## 19H-SiC, (11-20) plane strained biaxially by +0.75%
r2SCAN meta-GGA results
volume: 10.5 A^3/atom
observed: unstrained SiC (P3m1): volume = 10.34 Å³/atom (diffraction)

## Sn<sub>2</sub>S<sub>3</sub>Se (Cm), (100) plane strained biaxially by +0.75%
PBE+D3(BJ) results
remark: without LO-TO splitting
highest phonon wavenumber at q = 0 (without LO–TO splitting): 313 1/cm

## In<sub>2</sub>GaSb<sub>3</sub> (Cc)
PET-OMat-S+D3(BJ) (machine-learned potential) results
volume: 32.8 A^3/atom

## InGaS<sub>2</sub> (Pmn2<sub>1</sub>)
GGA-PBEsol results
E<sub>form</sub>: -0.55 eV/atom

## TiPt2Se6 (P-3m1)
GFN1-xTB (tight binding) results
volume: 18.7 A^3/atom

## NaCuRe2O8 (I-4)
GGA-PBEsol results
lowest optical phonon frequency at Γ (imaginary shown as negative): -38.29 1/cm

## WMo<sub>2</sub>Se<sub>6</sub> (P3m1)
PBE0@PBE results
calculated band gap E<sub>g</sub>: 2.03 eV

## LuNbSe<sub>6</sub> (Pm), at a pressure of 3 GPa
PBE+D3(BJ) results
length of lattice vector a: 5.221 Å
b-axis length: 3.510 Å
cell length c: 9.215 Å
volumetric mass density: 7.335 g/cm3
mean nearest-neighbour distance: 2.595 Å
min. Se–1NN distance: 2.452 Å

## Cu<sub>6</sub>GaPb (Pmm2), uniaxially strained by -3% along [100], zero transverse strain
GGA-PBEsol results
mean nearest-neighbour distance: 2.530 Å
min. Ga–1NN distance: 2.532 Å
distance from Ga to its farthest first-shell neighbor: 2.817 Å

## Sc<sub>2</sub>O<sub>3</sub> (R-3c), at a pressure of 15 GPa
MACE-MPA-0 (machine-learned potential) results
volume: 11.0 A^3/atom
observed: Sc2O3 (Ia-3) at ambient pressure: volume = 11.92 Å³/atom (diffraction)

## HfSi<sub>2</sub>O<sub>6</sub> (C222)
HSE06@PBE results
calculated band gap E<sub>g</sub>: 6.64 eV

## ScAl<sub>5</sub>N<sub>6</sub> (C2/m), ε_[010] = +1%, uniaxial
HSE06 hybrid DFT results
calculated E<sub>g</sub>^dir: 4.521 eV

## ZnPtAgGa (F-43m)
r2SCAN meta-GGA results
average DOS within approximately ±0.2 eV of the Fermi level: 0.294 states/eV per atom
average v<sub>F</sub>: 11.12 10⁵ m/s

## BaCaNI (Pmm2)
GGA-PBEsol results
volume: 32.5 A^3/atom

## Ge<sub>3</sub>Si<sub>3</sub>N<sub>8</sub> (Cc), (010) in-plane biaxial strain of +3%, no out-of-plane cell relaxation
PET-OMAD-S+D3(BJ) (machine-learned potential) results
strain energy per atom: 28.87 meV/atom
average of the two in-plane principal stresses (tension taken as positive): 12.91 GPa

## Hg<sub>5</sub>S<sub>2</sub>Se<sub>3</sub> (I-4m2)
GGA-PBE results
E<sub>form</sub>: -0.17 eV/atom

## RuNiGe<sub>4</sub> (R-3m)
r2SCAN meta-GGA results
average DOS within approximately ±0.2 eV of the Fermi level: 0.436 states/eV per atom

## Ba2SnTiO6 (Fm-3m), -1% biaxial strain in the (001) plane
GGA-PBE results
volume: 13.6 A^3/atom

## HfTiSe4, sheet, on the lattice of HfZrSe4
PET-OMat-S (machine-learned potential) results
remark: without LO-TO splitting
highest phonon wavenumber at q = 0 (without LO–TO splitting): 242 1/cm

## Ag<sub>3</sub>CuNi<sub>2</sub>Sn<sub>2</sub> (Amm2)
r2SCAN meta-GGA results
remark: doubtful
average DOS within approximately ±0.2 eV of the Fermi level: 0.422 states/eV per atom

## GeSiAs<sub>2</sub>Cl<sub>2</sub> (C2)
GLLB-SC results
electron effective mass: 0.88 mₑ

## Pb<sub>2</sub>BiTaO<sub>6</sub> (Amm2), (001) plane strained biaxially by -2.25%
GGA-PBEsol results
electron effective mass: 0.53 mₑ

## Zr3GeO8 (Amm2)
GGA-PBEsol results
remark: doubtful
hole effective mass (harmonic mean over directions): 1.788 mₑ

## PtSe<sub>2</sub>, freestanding sheet
PET-OMAD-S+D3(BJ) (machine-learned potential) results
average in-plane Young's modulus of the sheet: 49.83 N/m